Within PBE0, Li2MoO4 (R-3) is found to have a volume of 13.6 Å^3/atom. In experiments on it, the volume is 13.49 Å³/atom (150 K, diffraction).